Simulation summary

## AgAl (P3m1)
PBEsol results
volume: 16.3 Å³ per atom
experiment: AgAl (R-3m): volume = 17.18 Å³/atom (diffraction)

## L12 YIn₃, under biaxial strain of +1% in the (001) plane
PET-OMat-S (machine-learned potential) results
volume: 25.5 Å³ per atom
experiment: unstrained YIn3 (Pm-3m): volume = 24.33 Å³/atom (diffraction)

## LuBi₂O₄Br (P4/mmm)
PBEsol results
volume: 16.7 Å³ per atom
experiment: volume = 16.82 Å³/atom (diffraction)

## VWSi (F4̄3m)
PET-OMat-S (machine-learned potential) results
volume: 17.3 Å³ per atom

## ordered Mg₀.₅Zn₀.₅O (P4̄m2), under biaxial strain of +0.8% in the (100) plane
PBEsol results
volume: 11.9 Å³ per atom

## TiNbN₂ (P3̄m1)
PBEsol results
volume: 9.9 Å³ per atom

## W₃Ni (Pm3̄m)
PET-OMat-S (machine-learned potential) results
volume: 14.9 Å³ per atom

## löllingite (FeAs₂), -3% strain applied along the [100] axis
PET-MAD-S 1.6 (machine-learned potential) results
volume: 14.7 Å³ per atom
experiment: unstrained FeAs2 (Pnnm): volume = 15.19 Å³/atom (diffraction)

## Ti2HfCN2 (I4/mmm)
PBEsol results
volume: 10.4 Å³ per atom

## tetragonal ZrH₂
PBEsol results
volume: 8.9 Å³ per atom
experiment: volume = 9.13 Å³/atom (diffraction)

## Zr₂TaC₂N (P3̄m1)
PBEsol results
volume: 11.8 Å³ per atom

## InP₃ (R3̄m)
WC results
volume: 19.9 Å³ per atom
experiment: volume = 19.79 Å³/atom (diffraction)

## LuNbO₄ (I4₁/amd)
PBEsol results
volume: 13.9 Å³ per atom

## SrZn₂Sb₂ (P3̄m1), under biaxial strain of +4.5% in the (0001) plane
PBE results
volume: 29.5 Å³ per atom
experiment: unstrained SrZn2Sb2 (P-3m1): volume = 27.06 Å³/atom (diffraction)

## KLiSe (P4/nmm)
PET-OMat-S (machine-learned potential) results
volume: 24.9 Å³ per atom
experiment: volume = 24.62 Å³/atom (diffraction)

## 3C-SiC, +1% strain applied along the [110] axis
r2SCAN results
volume: 10.5 Å³ per atom
experiment: unstrained SiC (F-43m): volume = 10.35 Å³/atom (diffraction)